Formula  Space group  System  experimental value  Theory  Mean atomic volume [Å³/atom]
RaPbSe2  #166  -  -  vdW-DF-cx  33
Rb2SnMg2Te4  #12  -  -  PET-OMat-S (machine-learned potential)  37
TiIrRh2  #123  -  -  r2SCAN  14
InScCu2O2Te2  P4mm  at 15 GPa  -  HSEsol  15
ZrW2S5Se  #8  -  -  r2SCAN+rVV10  20
CuAlSTe  #9  -  -  PBEsol  22
Cu2In2S3Te  C2  -  -  r2SCAN  23
WO3  #60  under 3 GPa pressure  WO3 (P21/c) at ambient pressure: volume 13.22 Å³/atom (diffraction)  r2SCAN  13
BaMgF2  #166  -  -  PET-MAD-S 1.6 (machine-learned potential)  24
SiP  #166  (0001) biaxial strain, ε = +2%  unstrained SiP (Cmc21): volume 20.64 Å³/atom (293 K, diffraction)  rev-vdW-DF2  21
GaAl4N2As3  R3m  -  -  PET-OMat-S (machine-learned potential)  18
LaAg2Al2  I4/mmm  -  -  SevenNet-l3i5 (machine-learned potential)  22
Pb5SSe2Te2  #166  -  -  r2SCAN  31
AlPSiSe  #156  -  -  MACE-MPA-0+D3(BJ) (machine-learned potential)  21
4H-Cu  -  -  Cu (Fm-3m): volume 11.81 Å³/atom (diffraction)  LDA  11
CuAuSn  #139  (001) biaxial strain, ε = +1%  -  PBEsol  18